DFT results

[DFT-r2SCAN] stannite-type Cu₂HgGeS₄, (001) in-plane biaxial strain of +2.25%: volume per atom = 20.2 Å³/atom; vs experiment: unstrained Cu2HgGeS4 (I-42m): volume 19.84 Å³/atom (diffraction)
[rev-vdW-DF2] W3MoS8 [P-6m2]: volume per atom = 17.9 Å³/atom
[DFT-PBEsol] ordered CdS₀.₅Se₀.₅ [P3m1, No. 156]: volume per atom = 26.3 Å³/atom
[DFT-PBEsol] NiAs-type PdSb: volume per atom = 20.1 Å³/atom; vs experiment: volume 20.10 Å³/atom (diffraction)
[PET-OMAD-S (machine-learned potential)] Y4Pd4GaBi [P4/m]: volume per atom = 21.2 Å³/atom
[DFT-PBEsol] ordered Sc₀.₅Ga₀.₅N [Fd3̄m, No. 227]: volume per atom = 10.3 Å³/atom
[PET-OMAD-S (machine-learned potential)] AgBiV₂O₇ [C2, No. 5]: volume per atom = 14.8 Å³/atom
[DFT-r2SCAN] ordered W₀.₅Mo₀.₅Si₂ [I4₁/amd, No. 141]: volume per atom = 13.4 Å³/atom
[SevenNet-0 (machine-learned potential)] ZnInAl [P4mm] (remark: doubtful: it relaxed to a cell whose proportions differ from the given one's by over 8%): volume per atom = 20.8 Å³/atom
[MACE-MPA-0 (machine-learned potential)] Mn2IrPd [C2/m], -1% biaxial strain in the (001) plane: volume per atom = 14.4 Å³/atom
[PET-OMat-S (machine-learned potential)] Co₄CdB₄Pb [Cmmm, No. 65]: volume per atom = 11.2 Å³/atom
[DFT-PBEsol] KLaTiO₄ [P4/nmm, No. 129]: volume per atom = 14.0 Å³/atom; vs experiment: volume 14.20 Å³/atom (298 K, diffraction)
[SCAN] Zr2Ni [I4/mcm], +2.4% biaxial strain in the (001) plane: volume per atom = 18.5 Å³/atom; vs experiment: unstrained Zr2Ni (I4/mcm): volume 18.47 Å³/atom (diffraction)
[PET-OMat-S (machine-learned potential)] B1 NaH: volume per atom = 14.1 Å³/atom; vs experiment: volume 14.53 Å³/atom (diffraction)
[DFT (LDA)] Li₃As [P6/mmm, No. 191]: volume per atom = 20.7 Å³/atom; vs experiment: Li3As (P63/mmc): volume 16.27 Å³/atom (diffraction)
[PET-OMat-S (machine-learned potential)] Si₂GeN₄ [P2₁/m, No. 11], (100) in-plane biaxial strain of +2.4%: volume per atom = 11.6 Å³/atom
[SevenNet-0 (machine-learned potential)] NiAs-type FeSe: volume per atom = 15.8 Å³/atom; vs experiment: volume 17.06 Å³/atom (diffraction)
[DFT-PBEsol] HfSi2C2Sn [Imm2]: volume per atom = 14.7 Å³/atom
[Stillinger-Weber (force field)] ordered ZnTe₀.₇₅Se₀.₂₅ [P4̄3m, No. 215]: volume per atom = 26.9 Å³/atom
[DFT-PBE] TaZrCN [P3m1, No. 156], uniaxial strain ε = +2.4% along [11̄00]: volume per atom = 12.1 Å³/atom
[GFN1-xTB (tight binding)] beta-CuCl, uniaxial strain ε = -1% along [11̄00]: volume per atom = 20.9 Å³/atom; vs experiment: unstrained CuCl (P63mc): volume 21.25 Å³/atom (diffraction)
[PET-OMat-S (machine-learned potential)] ordered Ga₀.₅Al₀.₅As [P3m1, No. 156]: volume per atom = 23.7 Å³/atom
[DFT (LDA)] ordered Mg₀.₂₅Zn₀.₇₅O [Cm, No. 8], P3m1 ordering: volume per atom = 11.5 Å³/atom
[PBE+D4] α-CuInSe₂, uniaxial strain ε = +0.8% along [110]: volume per atom = 24.6 Å³/atom; vs experiment: unstrained CuInSe2 (I-42d): volume 24.26 Å³/atom (diffraction)